{"compound": "HfZr2TiTe8", "space_group": "P2/m", "method": "PBE+D3(BJ)", "volume [Å³ per atom]": 27}
{"compound": "L10 NiCu", "space_group": "P4/mmm", "system": "(110) surface, 3.5 Å film", "method": "DFT-PBE", "mean distance to the nearest neighbour [Å]": 2.427, "distance between the film's outermost nuclei [Å]": 1.802, "shortest distance between two atoms [Å]": 2.379}
{"compound": "Ti₄S₄TeSe₃", "system": "atomically thin sheet", "method": "DFT (LDA)", "remark": "doubtful", "electron affinity [eV]": 5.7}
{"compound": "AgCl(10-10) slab", "space_group": "P6₃mc", "system": "slab thickness = 14.5 Å", "method": "RPBE+D3", "computed band gap [eV]": 1.6, "measured": "bulk AgCl (Fm-3m): band gap = 3.2 eV (298 K)"}
{"compound": "Ru₂Ni", "space_group": "P-3m1", "system": "Co_{Ru} center, 5.56% Co substitution", "method": "DFT-PBEsol", "lattice constant a [Å]": 2.619, "lattice constant c [Å]": 6.283, "mean distance from the doped site to its 12 nearest neighbours [Å]": 2.583, "change in volume per atom [%]": -1.027}
{"compound": "GeSi₅N₈", "space_group": "I-4", "system": "V_{N} (q = 0) center (next to 1 Ge and 2 Si), 28-atom supercell, elemental reference states", "method": "r2SCAN+rVV10", "remark": "doubtful: it includes the strain energy of another functional's geometry", "formation energy [eV]": 4.7}
{"compound": "SrCa3O4", "space_group": "R-3m", "system": "(11-20) surface, 6.9 Å film", "method": "DFT-PBE", "ionization potential [eV]": 3.5}
{"compound": "InAlS₃", "space_group": "Cm", "system": "atomically thin sheet, layer count 1", "method": "revPBE+D3", "computed smallest direct gap [eV]": 2.067}
{"compound": "cubic K3Bi", "space_group": "Fm-3m", "method": "DFT-r2SCAN", "density [g/cm³]": 3.398, "mean distance to the nearest neighbour [Å]": 3.727, "lattice constant a [Å]": 8.608, "mean distance from K to its 8 nearest neighbours [Å]": 3.727, "measured": "a = 8.805 Å (powder X-ray diffraction); K3Bi (hexagonal, P63/mmc): density = 2.98 g/cm³ (calculated (X-ray) density)"}
{"compound": "L12 PtAu3", "space_group": "Pm-3m", "system": "(111) surface, 7.0 Å film", "method": "DFT-r2SCAN", "remark": "doubtful: the k-mesh, or the interpolation on it, may be too coarse", "density of states within about 0.2 eV of the Fermi level [states/eV per atom]": 0.359}
{"compound": "TaRuN", "space_group": "P4/nmm", "system": "V_{Ta} (q = 0) center, 24-atom supercell, elemental reference states", "method": "PET-OMAD-S (machine-learned potential)", "formation energy [eV]": 1.9}
{"compound": "BiSbTe3", "space_group": "P21/m", "system": "sheet, 1 layer", "method": "PBE+D3(BJ)", "electron affinity [eV]": 4.2}